Calculated properties

rhombohedral BN, pressurized to 4.5 GPa by r²SCAN+rVV10 → cell volume per atom 8.1 A^3/atom; vs experiment: BN (F-43m) at ambient pressure: volume = 5.91 Å³/atom (diffraction)
Ni6GeSi2 (space group P-6, #174) by rSCAN (remark: doubtful: it relaxed to a cell whose proportions differ from the given one's by over 8%) → density of states N(E) averaged over approximately EF ± 0.2 eV 0.260 states/eV per atom
InGeGaTe3 (space group I4mm, #107), ε_biax = +1% in the (100) plane by PBEsol (remark: without LO-TO splitting) → highest-frequency Γ mode without LO–TO splitting 141 1/cm
Ca3Sn2PbTe6 (space group C2/m, #12), +1% biaxial strain in (001), no Poisson relaxation by PBEsol → lowest zone-center optical phonon frequency (negative if imaginary) 15.33 1/cm